Benchmark for (C4H10O2N)Cl·H2O (P1)

Volume: calculated: r2SCAN+rVV10 8.65 Å³/atom | experiment: 9.24 Å³/atom (110 K, diffraction)